First-principles data

DFT-PBE predicts that Ti2NbZrO8 (C222, #21) (+0.8% biaxial strain in the (010) plane) has an average volume per atom of 12.9 Å³ per atom.
PET-MAD-S 1.6 (machine-learned potential) predicts that In2ScYN4 (Pmmm, #47) has a wavenumber of the lowest-lying optical phonon at the Brillouin zone centre (negative if imaginary) of 113.9 cm⁻¹.
PBE+U predicts that Li2LaV2O7 (I4/mmm) has a magnetic moment per atom of 0.08 μB/atom.
PET-OMat-S (machine-learned potential) predicts that MnFeRuNi5 (Pmm2) has an average volume per atom of 11.5 Å³ per atom.
PET-OMAD-S (machine-learned potential) gives Ge9Si (I-4m2, #119) a G_VRH of 41.05 GPa, an E_VRH of 102.2 GPa, a stiffness matrix element C11 of 128.0 GPa, a stiffness matrix element C12 of 25.99 GPa, a stiffness matrix element C13 of 46.99 GPa and a stiffness matrix element C33 of 105.6 GPa.
optB88-vdW gives Ge2SSe (P4/mmm, #123) a wavenumber of the lowest-lying optical phonon at the Brillouin zone centre (negative if imaginary) of -137.3 cm⁻¹.
PBE+D3(BJ) gives Se2S (C2, #5) (-3% biaxial strain in the (001) plane) an E_strained − E_unstrained of 3.913 meV atom⁻¹ and a mean in-plane stress σ∥ (positive = tensile) of -0.873 GPa.
DFT-PBEsol gives RuBiO3 (R3c, #161) (+3% biaxial strain in the (0001) plane) a (0001) out-of-plane strain of -2.897 %.
LDA+SOC predicts that SnZrS4 (P3m1, #156) has a calculated Eg (direct) of 1.514 eV.
DFT-PBEsol gives Ni2CoRuSi8 (R3m, #160) (at 8 GPa) an average volume per atom of 12.7 Å³ per atom.
DFT-PBEsol predicts that GaAgOS (Pmm2, #25) (-2.4% biaxial strain in the (010) plane) has an average volume per atom of 16.5 Å³ per atom.
r2SCAN+rVV10 predicts that Sr2AlTaO6 (P4/mmm) (on the lattice of Sr2ScTaO6) (remark: doubtful) has an electron effective mass of 0.46 m0.
DFT-PBE predicts that an isolated sheet of NbSe2 (+1% uniaxial strain in its plane, at right angles to a shortest lattice vector) has a wavenumber of the lowest-lying optical phonon at the Brillouin zone centre (negative if imaginary) of 123.5 cm⁻¹.
MACE-MPA-0 (machine-learned potential) predicts that Ru2Ca3O7 (I4/mmm, #139) has a wavenumber of the lowest-lying optical phonon at the Brillouin zone centre (negative if imaginary) of -118.6 cm⁻¹.
DFT-PBEsol predicts that strontiofluorite (SrF2) (+2.4% biaxial strain in the (110) plane, other dimensions held) has a wavenumber of the lowest-lying optical phonon at the Brillouin zone centre (negative if imaginary) of 180.5 cm⁻¹ and an average ε∞ of 2.246. Measurements on SrF2 (Fm-3m) find an electronic permittivity of 2.07 (on a single crystal).
DFT-PBE gives GeSiC2 (P6_3mc, #186) (on the lattice of TiSiC2) an average nearest-neighbor distance ⟨dNN⟩ of 1.941 Å and an average distance from the Ge site to its 4 nearest neighbors of 1.997 Å.
MACE-MPA-0 (machine-learned potential) predicts that Ba3Bi2O6 (I4/mmm) has a stiffness matrix element C44 of 24.39 GPa, a ν_VRH of 0.281, a polycrystalline longitudinal elastic wave velocity vl of 4.023 km s⁻¹, a polycrystalline transverse sound velocity of 2.219 km s⁻¹ and a Debye temperature ΘD from the average sound velocity of 271.4 K.
SevenNet-0 (machine-learned potential) gives tetragonal MoO2 (remark: doubtful: it includes the strain energy of another functional's geometry) a relative total energy (Fd-3m phase taken as zero) of -460.4 meV atom⁻¹.
DFT-PBE gives alpha-Si3N4 (-2.25% biaxial strain in the (0001) plane) a (0001) out-of-plane strain of 1.334 %.
DFT-PBEsol gives an isolated sheet of GeSb2Se2Te2 (+2.25% uniaxial strain along a shortest lattice vector, other dimensions held) an E_strained − E_unstrained of 2.679 meV atom⁻¹ and a uniaxial stress (tension positive) of 2.026 N/m.
RPBE gives Sn3Ge2SiN8 (Pm, #6) (+1.5% uniaxial strain along [100]) (remark: doubtful) an orientationally averaged effective hole mass (harmonic average) of 3.281 m0.
HSEsol gives ZnGaInO4 (R3m, #160) (+1.6% biaxial strain in the (0001) plane, other dimensions held) a calculated Eg (direct) of 2.561 eV. Measurements on unstrained ZnGaInO4 (R-3m) find a band gap of 3.5 eV (single crystal).
DFT-r2SCAN gives SnGeTe2 (Imma, #74) an average volume per atom of 29.5 Å³ per atom.
DFT-r2SCAN predicts that hexagonal Na3Sb (P6_3/mmc, #194) has a wavenumber of the lowest-lying optical phonon at the Brillouin zone centre (negative if imaginary) of 47.46 cm⁻¹.
r2SCAN+D3(BJ) predicts that Mo3NbS8 (Pmm2, #25) has an average volume per atom of 18.2 Å³ per atom.
SevenNet-0 (machine-learned potential) predicts that MgGeSi2N4 (I-4, #82) (remark: doubtful: it relaxed to a cell whose proportions differ from the given one's by over 8%) has a wavenumber of the lowest-lying optical phonon at the Brillouin zone centre (negative if imaginary) of 127.7 cm⁻¹.
HSE06@PBE predicts that CdZnS2 (P3m1) has a calculated bandgap energy of 2.27 eV.
DFT (LDA) predicts that In8CuAg3 (C222, #21) (remark: doubtful) has a DOS within ~0.4 eV of EF of 0.329 states/eV per atom.
DFT-PBEsol gives Mg3S2Se (P3m1, #156) a wavenumber of the lowest-lying optical phonon at the Brillouin zone centre (negative if imaginary) of 53.50 cm⁻¹.
PBE+D3(BJ) predicts that SbSeS (C2/m) (at 0.5 GPa) has an a-axis length of 15.79 Å, a b-axis length of 3.966 Å, a c lattice constant of 11.26 Å, a ρ of 5.425 g/cm3, an average nearest-neighbor distance ⟨dNN⟩ of 2.462 Å and a minimum first-shell coordination distance d_min of Se of 2.388 Å.
DFT-PBE gives Ag3Bi2SbS6 (P-3m1) (at 6 GPa) an average volume per atom of 20.5 Å³ per atom.
DFT-r2SCAN gives Al3C2Si (P63/mmc) a DOS within ~0.4 eV of EF of 0.302 states/eV per atom.